PET-MAD, harmonic, on a structure that the potential relaxed and DFT didn't predicts that corundum-type Mg4Ta2O9 (remark: without LO-TO splitting) has a highest optical phonon frequency at Γ of 820 cm⁻¹. Experiment gives it a highest zone-centre phonon of 823 cm⁻¹ (powder, 84 K, Raman scattering).
r²SCAN+rVV10 gives GdPd3 [Pm-3m] a ΔH_f of -0.86 eV atom⁻¹. In experiments on it, the formation enthalpy is -319 kJ/mol, or -0.826 eV/atom (powder, direct synthesis calorimetry).
PBE0 gives alpha-MoO3 [Pnma] (remark: it relaxed far from the starting structure) a length of lattice vector a of 16.380 Å, a unit-cell edge length b of 3.653 Å and a lattice constant c of 3.910 Å. Experiment gives MoO3 (Pnma) a = 3.97, b = 13.86, c = 3.71 Å (orthorhombic alpha, Pbnm setting, X-ray diffraction, on the paper's own axes).
BEEF-vdW gives rock salt HfN [Fm-3m] a length of lattice vector a of 4.550 Å. Experimentally, HfN (Fm-3m) has a = 4.52 Å (fcc).
r²SCAN with independent particles and HSE06's gap, where absorption reaches 1 per μm predicts that Eu2ZnGe2OS6 [P-421m] (on the r2SCAN structure) has a theoretical optical gap of 1.95 eV. Experimentally, it has a band gap of 2.35 eV (powder, diffuse reflectance).
vdW-DF-cx predicts that chalcopyrite ZnSnAs2 has an aggregate shear modulus of 31.4 GPa, a polycrystalline Young's modulus E of 80.1 GPa, an orientation-averaged Poisson's ratio of 0.275, an elastic stiffness constant C11 of 85.8 GPa, an elastic stiffness constant C12 of 46.1 GPa and an elastic stiffness constant C13 of 45.6 GPa. When ZnSnAs2 (I-42d) is measured, the Young's modulus is 97.7 GPa.
vdW-DF3-opt2 gives heazlewoodite (Ni3S2) a Ni spin moment of 0.00 μB.
BLYP predicts that BiTeCl [P6_3mc] (remark: it relaxed far from the starting structure) has a cell volume per atom of 53.8 Å³ per atom.